spinel Ni$_2$ZnO$_4$ was studied in PBEsol, where its largest local magnetic moment (spin contribution) equals 0.748 Bohr magnetons.
SrEuSiS$_4$ (space group P2$_1$/m, #11) was studied in PBE+U, where its largest local magnetic moment (spin contribution) equals 6.730 Bohr magnetons.
Pb2ZrRuO6 (space group P4mm) was studied in HSE06, where its largest local magnetic moment (spin contribution) equals 1.446 Bohr magnetons.
MnSe (space group R-3m) (-2% biaxial strain in the (0001) plane) was studied in HSE06, where its largest local magnetic moment (spin contribution) equals 4.429 Bohr magnetons.
VFe$_2$As$_3$O$_{12}$ (space group Cmm2, #35) was studied in r2SCAN, where its largest local magnetic moment (spin contribution) equals 4.110 Bohr magnetons.
Within r2SCAN, NbNiNaO$_4$ (space group P4$_3$22, #95) is found to have a largest local magnetic moment (spin contribution) of 1.710 Bohr magnetons.
Within PBE, AgCrSe2 (space group R3m) (+0.5% biaxial strain in the (0001) plane) is found to have a largest local magnetic moment (spin contribution) of 2.844 Bohr magnetons, a ΔE vs. the undeformed cell of 0.292 meV/atom and a ⟨σ$_∥$⟩ (tension positive) of 0.433 GPa. Experimentally, unstrained AgCrSe2 (hexagonal delafossite-type, polar R3m) has an ordered moment of 2.53 μB (for Cr, 1.5 K, neutron powder diffraction).
CrSrKO$_3$ (space group Cmce, #64) was studied in r2SCAN, where its largest local magnetic moment (spin contribution) equals 2.680 Bohr magnetons.
VHfO$_4$ (space group P$\bar{4}$m2, #115) was studied in LDA+U, where its largest local magnetic moment (spin contribution) equals 1.044 Bohr magnetons.
Within PBE, FeBi$_2$ScO$_6$ (space group R3, #146) (-1.5% [0001] uniaxial strain) (remark: not the ground state) is found to have a largest local magnetic moment (spin contribution) of 4.136 Bohr magnetons.
Within r2SCAN, NiAgKO$_2$ (space group Cccm, #66) is found to have a largest local magnetic moment (spin contribution) of 1.580 Bohr magnetons.
Within LDA, TiNb$_2$HfO$_8$ (space group Cmm2, #35) (-1.5% [001] uniaxial strain) is found to have a largest local magnetic moment (spin contribution) of 0.001 Bohr magnetons.